DFT results

Task: estimate the PBEsol result for NaYS$_2$ (R$\bar{3}$m).
Answer: VRH shear modulus G 31.84 GPa, aggregate Young's modulus Y (VRH) 78.43 GPa, elastic stiffness constant C$_{11}$ 111.1 GPa, elastic stiffness constant C$_{12}$ 29.08 GPa, elastic stiffness constant C$_{13}$ 25.25 GPa and elastic stiffness constant C$_{33}$ 69.01 GPa

Task: estimate the PET-OMAD-S (machine-learned potential) result for BAl$_3$As$_4$ (R3m).
Answer: VRH shear modulus G 40.29 GPa, aggregate Young's modulus Y (VRH) 102.8 GPa, elastic stiffness constant C$_{11}$ 130.4 GPa, elastic stiffness constant C$_{12}$ 49.50 GPa, elastic stiffness constant C$_{13}$ 41.44 GPa and elastic stiffness constant C$_{33}$ 165.9 GPa

Task: estimate the PET-OMAD-S (machine-learned potential) result for InBN$_2$ (P$\bar{4}$m2).
Answer: VRH shear modulus G 118.8 GPa, aggregate Young's modulus Y (VRH) 300.7 GPa, maximum zone-centre phonon frequency ω$_{max}$ of the modelled cell 889.6 cm⁻¹, Poisson's ratio from the Hill-averaged bulk and shear moduli 0.265, longitudinal sound velocity v$_l$ (polycrystalline) 7.609 km/s and aggregate shear-wave velocity V$_S$ 4.300 km/s

Task: estimate the PBE result for rock-salt SrSe.
Answer: VRH shear modulus G 27.20 GPa, aggregate Young's modulus Y (VRH) 66.93 GPa, elastic stiffness constant C$_{11}$ 93.72 GPa, elastic stiffness constant C$_{12}$ 15.20 GPa, elastic stiffness constant C$_{44}$ 21.19 GPa and Poisson's ratio from the Hill-averaged bulk and shear moduli 0.230

Q: What does LDA give for ordered LiI$_{0.25}$Br$_{0.75}$ (Pm$\bar{3}$m)?
A: The VRH shear modulus G is 20.01 GPa, the aggregate Young's modulus Y (VRH) is 49.37 GPa, the maximum zone-centre phonon frequency ω$_{max}$ of the modelled cell is 321.6 cm⁻¹, the energy of mixing ΔE$_{mix}$ (reference states: LiBr and LiI, both in space group Fm$\bar{3}$m) is 23.28 meV atom⁻¹, the Poisson's ratio from the Hill-averaged bulk and shear moduli is 0.234 and the longitudinal sound velocity v$_l$ (polycrystalline) is 3.778 km/s.

Task: estimate the PET-OMAD-S (machine-learned potential) result for ordered Mg$_{0.5}$Cd$_{0.5}$Se (P3m1).
Answer: VRH shear modulus G 12.81 GPa, aggregate Young's modulus Y (VRH) 35.25 GPa, elastic stiffness constant C$_{11}$ 65.33 GPa, elastic stiffness constant C$_{12}$ 41.86 GPa, elastic stiffness constant C$_{13}$ 34.58 GPa and elastic stiffness constant C$_{33}$ 73.48 GPa

Q: What does PBEsol give for NaI (Fm$\bar{3}$m)?
A: The VRH shear modulus G is 9.13 GPa, the aggregate Young's modulus Y (VRH) is 23.24 GPa, the elastic stiffness constant C$_{11}$ is 35.99 GPa, the elastic stiffness constant C$_{12}$ is 7.57 GPa, the elastic stiffness constant C$_{44}$ is 6.74 GPa and the Poisson's ratio from the Hill-averaged bulk and shear moduli is 0.273.
Experiment gives it a shear modulus of 8.5 GPa (cubic, 293 K, polycrystal average from single-crystal data), a Young's modulus of 22 GPa, a C11 of 30.3 GPa (295 K), a C12 of 8.8 GPa (295 K), a C44 of 7.34 GPa (rocksalt) and a Poisson's ratio of 0.27 (cubic, 293 K, polycrystal average from single-crystal data).

Task: estimate the PBEsol result for KO$_3$Cl phase II.
Answer: VRH shear modulus G 10.68 GPa, aggregate Young's modulus Y (VRH) 26.39 GPa, elastic stiffness constant C$_{11}$ 40.80 GPa, elastic stiffness constant C$_{12}$ 12.76 GPa and elastic stiffness constant C$_{13}$ 12.11 GPa

Q: What does PBEsol give for half-Heusler ScPtSb (F-43m)?
A: The VRH shear modulus G is 59.09 GPa, the aggregate Young's modulus Y (VRH) is 153.3 GPa, the elastic stiffness constant C$_{11}$ is 190.4 GPa, the elastic stiffness constant C$_{12}$ is 93.49 GPa and the elastic stiffness constant C$_{44}$ is 67.47 GPa.

Q: What does PET-OMAD-S (machine-learned potential) give for MoP (P$\bar{6}$m2) (at 8 GPa)?
A: The VRH shear modulus G is 127.0 GPa, the aggregate Young's modulus Y (VRH) is 326.9 GPa, the elastic stiffness constant C$_{11}$ is 350.7 GPa, the elastic stiffness constant C$_{12}$ is 157.7 GPa, the elastic stiffness constant C$_{13}$ is 215.9 GPa and the elastic stiffness constant C$_{33}$ is 484.1 GPa.

Task: estimate the GFN1-xTB (tight binding) result for Ge5C3 (P-43m).
Answer: VRH shear modulus G 68.89 GPa, aggregate Young's modulus Y (VRH) 173.6 GPa, maximum zone-centre phonon frequency ω$_{max}$ of the modelled cell 513.4 cm⁻¹, mixing enthalpy (reference states: Ge and C, both in space group Fd$\bar{3}$m) 1014 meV atom⁻¹, Poisson's ratio from the Hill-averaged bulk and shear moduli 0.260 and hardness (Vickers, empirical estimate) 10.40 GPa

Q: What does PBEsol give for ordered Sc$_{0.5}$In$_{0.5}$N (P3m1) (-3% (0001) biaxial strain)?
A: The VRH shear modulus G is 45.20 GPa, the aggregate Young's modulus Y (VRH) is 124.0 GPa, the elastic stiffness constant C$_{11}$ is 241.8 GPa, the elastic stiffness constant C$_{12}$ is 140.3 GPa and the elastic stiffness constant C$_{13}$ is 116.7 GPa.

Q: What does r²SCAN give for BeMoO$_4$ (F$\bar{4}$3m)?
A: The VRH shear modulus G is 28.73 GPa, the aggregate Young's modulus Y (VRH) is 77.56 GPa, the Poisson's ratio from the Hill-averaged bulk and shear moduli is 0.350, the longitudinal sound velocity v$_l$ (polycrystalline) is 7.244 km/s and the aggregate shear-wave velocity V$_S$ is 3.483 km/s.

Q: What does MACE-MPA-0 (machine-learned potential) give for TiRuNiAl (P4mm)?
A: The VRH shear modulus G is 83.50 GPa, the aggregate Young's modulus Y (VRH) is 217.4 GPa, the elastic stiffness constant C$_{11}$ is 293.1 GPa, the elastic stiffness constant C$_{12}$ is 135.5 GPa, the elastic stiffness constant C$_{13}$ is 125.2 GPa and the elastic stiffness constant C$_{33}$ is 288.2 GPa.

Task: estimate the PBEsol result for Ca$_3$AsCl$_3$ (Pm$\bar{3}$m) (at the lattice parameters of Ca$_3$PCl$_3$).
Answer: VRH shear modulus G 29.07 GPa, aggregate Young's modulus Y (VRH) 72.40 GPa, elastic stiffness constant C$_{11}$ 114.0 GPa, elastic stiffness constant C$_{12}$ 14.05 GPa and elastic stiffness constant C$_{44}$ 19.90 GPa

Task: estimate the PBEsol result for rock-salt SnTe (Fm-3m).
Answer: VRH shear modulus G 31.57 GPa, aggregate Young's modulus Y (VRH) 77.57 GPa, elastic stiffness constant C$_{11}$ 139.8 GPa, elastic stiffness constant C$_{12}$ 1.54 GPa, elastic stiffness constant C$_{44}$ 17.53 GPa and Poisson's ratio from the Hill-averaged bulk and shear moduli 0.229
Measurements on it find a shear modulus of 20.8 GPa (isotropic average of measured elastic constants), a Young's modulus of 51.2 GPa (ultrasonic pulse echo), a C11 of 112.5 GPa (298 K), a C12 of 7.5 GPa (298 K), a C44 of 9.69 GPa (298 K) and a Poisson's ratio of 0.267 (isotropic average of measured elastic constants).